Calculated properties

Y2Ru2O7 (Fd-3m), -0.5% uniaxial strain along [001]
functional: r²SCAN
density of states within about 0.4 eV of the Fermi energy: 0.241 states/eV per atom
electron spin polarization in an energy window around EF: -94.16 %
largest local magnetic moment (spin contribution): 1.604 μ_B
energy relative to the unstrained structure: 0.282 meV per atom
uniaxial stress (tension positive): -1.262 GPa
lab value: unstrained Y2Ru2O7 (cubic pyrochlore, Fd-3m): ordered moment 1.36 μB (for Ru, neutron powder diffraction)

CdHgZn4S6 (P3m1)
functional: MACE-MPA-0+D3(BJ) (machine-learned potential)
formation energy per atom: -0.70 eV atom⁻¹

BaCuTeF (P4/nmm, tetragonal), cell parameters taken from BaCuSeF
functional: PBEsol
remark: doubtful
total (electronic + ionic) dielectric constant: 12.4

carbon dioxide-III, at a pressure of 6 GPa
functional: LDA
mean atomic volume: 9.8 Å³ per atom
lab value: CO2 (Pa-3) at ambient pressure: volume 14.82 Å³/atom (150 K, diffraction)

W₂MoCo₃ (Pmm2, orthorhombic), biaxial ε∥ = +2.4%, (010) plane
functional: AM05
density of states within about 0.2 eV of the Fermi energy: 1.228 states/eV per atom

Pb₇Bi₂ (P3̄1m, trigonal)
functional: r²SCAN
crystallographic density Dx: 10.98 g/cc
mean NN distance: 3.477 Å
lattice parameter a: 6.207 Å
c: 8.470 Å
⟨dNN⟩ (Pb site, 12-fold coordination): 3.545 Å

TiCuAl (Imma, orthorhombic)
functional: LDA
density of states within about 0.2 eV of the Fermi energy: 1.064 states/eV per atom
electron spin polarization in an energy window around EF: -13.01 %
largest local magnetic moment (spin contribution): 0.479 μ_B

CsGaBr₆ (P1, triclinic)
functional: HSEsol
calculated energy gap: 3.36 eV